Calculated properties

With r²SCAN+D4, we obtain for orthorhombic AgHg2O2(NO3) (No. 62) a volume of 14 Å³ per atom. When it is measured, the volume is 14.63 Å³/atom (diffraction).
With HSE, we obtain for tetragonal CdSb2O6 (No. 136) a volume of 12 Å³ per atom.